DFT results

formula & space group & functional & volume [Å³/atom] & expt. \\
\hline
Nb2W3Mo2 & C2/m, #12 & DFT (LDA) & 16 & - \\
beta-quartz GeO2 & - & DFT-PBE & 17 & GeO2 (P42/mnm): volume = 9.22 Å³/atom (diffraction) \\
Cs3Bi2AsF18 & P-3, #147 & DFT (LDA) & 16 & - \\
Ag2NiSn & P4/nmm, #129 & DFT-PBE & 17 & - \\